Simulation summary

According to HSE06 hybrid DFT, Mg₃Fe₄V₆O₂₄ [P1̄] has a calculated E_g^dir of 3.73 eV. At the r2SCAN+rVV10 level, the (010) surface of Ag8Hg3Sn4WSe16 [P1] (remark: perhaps lowered by a distortion) shows a surface energy of 0.32 J/m². According to r2SCANh, Bi₈Ge₅O₂₀(CO₄) [I4̄] has an average volume per atom of 14.8 A^3/atom. At the G0W0 with spin-orbit coupling level, K₂Pb₃I₈ [C2/m] shows a calculated energy gap of 3.59 eV. According to r2SCAN meta-GGA, LiCo₅Al₆ [Cmmm] has a bulk modulus B_0 of 152 GPa. According to G0W0@r2SCAN, rhombohedral MoS₂ (start: r²SCAN) has a smallest direct quasiparticle gap from G0W0 on top of r2SCAN of 2.27 eV and an energy difference between the lowest direct and fundamental quasiparticle gaps (G₀W₀, r²SCAN starting point) of 1.12 eV. At the HSE06 hybrid DFT level, ordered Mg₀.₅Hg₀.₅Te [I4̄2d] shows a calculated energy gap of 1.56 eV. According to r2SCAN meta-GGA, the (010) surface of Mg3Al4Ir(HPO4)4(PO4)4·8H2O [P1] (remark: perhaps lowered by a distortion) has a surface energy of 0.71 J/m². At the G0W0@r2SCAN (with r2SCAN's spin-orbit coupling added) level, Ca5ZnO6 [C2/m] shows a calculated smallest direct gap from G0W0 with spin-orbit coupling of 5.87 eV and a calculated G0W0+SOC direct–fundamental gap difference of 0.00 eV. As measured, Rb2SiS3 (C2/m) has a volume of 29.48 Å³/atom (296 K, diffraction). According to r2SCAN+rVV10, Rb₂SiS₃ [C2/m] has an average volume per atom of 29.0 A^3/atom. At the r2SCAN meta-GGA level, Sr₅Si₂P₆ [Pbam] shows a D_calc of 3.47 g/cc, an energy relative to competing phases of 63 meV per atom and a cohesive energy E_c of 4.03 eV per atom. At the the study of doping limits (r2SCAN, against HSE06's band edges) level, CuAlTeSe [I2₁2₁2₁] shows a Fermi-level limit for hole doping, measured upward from the top of the valence band of -0.09 eV and an E_CBM − E_pin for n-type doping of 0.892 eV. At the r2SCAN+U level, CaV₂O₄ [P2₁/c] shows a net magnetic moment μ of 0.00 Bohr magnetons per atom. As measured, Zn2SnO4 (inverse cubic spinel, Fd-3m) has a bulk modulus of 150 GPa (300 K, high-pressure synchrotron powder XRD). According to r2SCAN+rVV10, Zn2SnO4 [P4122] has a bulk modulus B_0 of 169 GPa. Experiment gives Li2O (Fm-3m) a formation enthalpy of -599 kJ/mol (298 K). According to r2SCAN+rVV10, antifluorite Li₂O has an E_f of -2.00 eV per atom. At the r2SCAN+rVV10 level, the (001) surface of γ-Sr₂GeSe₄ shows a surface energy of 0.54 J/m².